Computed values

At the DFT (PBEsol) level, tetragonal Al2InN4Sc [P-42m] shows a lowest optical phonon at the zone centre (negative if imaginary) of 167.4 cm⁻¹. At the DFT (PBE) level, orthorhombic Hf2N3Ti [Immm] ((001)-plane biaxial strain: -1.6%) shows a longest distance from Hf to its first shell of neighbours of 2.257 Å and a strain normal to the (001) plane of 1.201 %. According to r2SCAN meta-GGA, tetragonal perovskite O3RuSr [I4/mcm] has a net magnetic moment of 0.40 μB per atom. In experiments on O3RuSr (Pnma), the net moment is 0.324 μB/atom (roughly, extrapolated to 0 K, by SQUID magnetometry, on a single crystal). At the WC level, C15 CaIr2 [Fd-3m] (remark: doubtful: it includes the strain energy of another functional's geometry) shows a formation energy of -0.41 eV per atom. At the DFT (PBEsol) level, B2 RhAl [Pm-3m] shows a volume of 13.3 Å³ per atom. According to PET-MAD-S 1.6 (machine-learned potential), a freestanding sheet of AsClTa (uniaxial Δa/a0 = +3.2% at fixed transverse dimensions, with a the shortest lattice vector) (remark: without LO-TO splitting) has a highest zone-center phonon frequency of 290 cm⁻¹. At the DFT (PBEsol) level, MgZnO2 [Pmc21] (+1% uniaxial strain along [100]) shows a longest distance from O to its first shell of neighbours of 1.985 Å and a mean transverse strain of -0.374 %. According to EAM (force field), β-MgPd3 has a bulk modulus of 130 GPa. According to PET-MAD-S 1.6 (machine-learned potential), cubic SiV3 ((111)-plane biaxial strain: +1%) has a lowest optical phonon at the zone centre (negative if imaginary) of 168.8 cm⁻¹. According to HSE06@PBE, Tl3AsSe3 [R3m] (-1% biaxial strain in the (10-10) plane) has a computed smallest direct gap of 1.408 eV. In the lab, unstrained Tl3AsSe3 (R3m) shows a band gap of 1.3 eV. At the vdW-DF-cx level, tetragonal GaMn2NNi [P4/mmm] (+1.8% shear deformation between [001] and [100]) shows a density of states within about 0.2 eV of the Fermi level of 0.573 states/eV per atom, a spin polarisation near the Fermi level of -2.01 %, a largest spin moment on one atom of 1.599 μB, an energy relative to the unstrained cell of 0.660 meV/atom and a shear stress of 1.125 GPa. According to DFT (PBEsol), InAlSb2 [Cm] (+2% uniaxial strain along [001]) has a longest distance from Sb to its first shell of neighbours of 2.841 Å and a mean transverse strain of -0.609 %.